GGA-PBE gives HfZrO4 (space group Cmmm) a lattice constant a of 6.896 Å, a lattice constant b of 6.911 Å, a lattice constant c of 3.245 Å, a density of 7.166 g/cm³, a mean distance to the nearest neighbour of 2.100 Å and a shortest distance between two atoms of 2.096 Å. GGA-PBEsol predicts that Bi substituting for Ni in MnNiF4 (space group Cmmm) (1 in 4) has a lattice constant a of 6.769 Å, a lattice constant b of 6.898 Å, a lattice constant c of 3.287 Å, a mean distance from the doped site to its 6 nearest neighbours of 2.284 Å and a change in volume per atom of 8.697 %. GGA-PBEsol gives MgZnGe2O6 (space group R3) a lattice constant a of 4.971 Å, a lattice constant c of 13.83 Å, a density of 5.571 g/cm³, a mean distance to the nearest neighbour of 1.903 Å and a mean distance from Ge to its 6 nearest neighbours of 1.913 Å. In experiments on AlH3 (R-3c), a = 4.449, c = 11.804 Å (powder) and the density is 1.477 g/cm³ (α). GGA-PBE predicts that AlH3 (space group R-3c) has a lattice constant a of 4.475 Å, a lattice constant c of 11.83 Å, a density of 1.457 g/cm³, a mean distance to the nearest neighbour of 1.723 Å and a shortest distance between two atoms of 1.723 Å.